Calculated properties

formula & symmetry & case & functional & remark & result & measured \\
\hline
RbCaBrI₂ & P2₁/m & (010)-oriented surface, d_slab = 9.2 Å & HISS & - & calculated E_g (direct) 4.971 eV & - \\
RbSnCl₂I & P1̄ & (110)-oriented surface, d_slab = 18.4 Å & DFT (LDA) & - & calculated E_g (direct) 2.635 eV & - \\
sodium beryllium phosphide NaBeP & P4/nmm & (100)-oriented surface, d_slab = 11.2 Å & hybrid DFT (HSE06) & - & calculated E_g (direct) 1.978 eV & - \\
HfSeTe & P2₁/m & ultrathin sheet, 1-layer slab & HSEsol & - & calculated E_g (direct) 0.645 eV & - \\
strontium mercury oxide SrHgO₂ & - & (112̄0)-cut slab, thickness ~12 Å, Zn replacing the outermost Hg atoms & HSEsol & - & calculated E_g (direct) 3.877 eV & - \\
rubidium metavanadate & Pbcm & (010)-oriented surface, d_slab = 22.6 Å & mBEEF & - & calculated E_g (direct) 3.176 eV & bulk RbVO3 (Pbcm): band gap = 3.1 eV (powder, 295 K, diffuse reflectance) \\
intermetallic Hf₂RuPdBi₂ & I4̄2d & - & hybrid DFT (HSE06) & - & calculated E_g (direct) 0.714 eV; reciprocal of the direction-averaged inverse hole effective mass 0.303 m0 & - \\
CdSn3Te4 & P4/mmm & (110) surface, 9.3 Å film & HISS & doubtful & calculated E_g (direct) 0.932 eV & CdSn3Te4 (rock salt, Fm-3m): optical gap = 0.8 eV (film, direct, optical transmittance) \\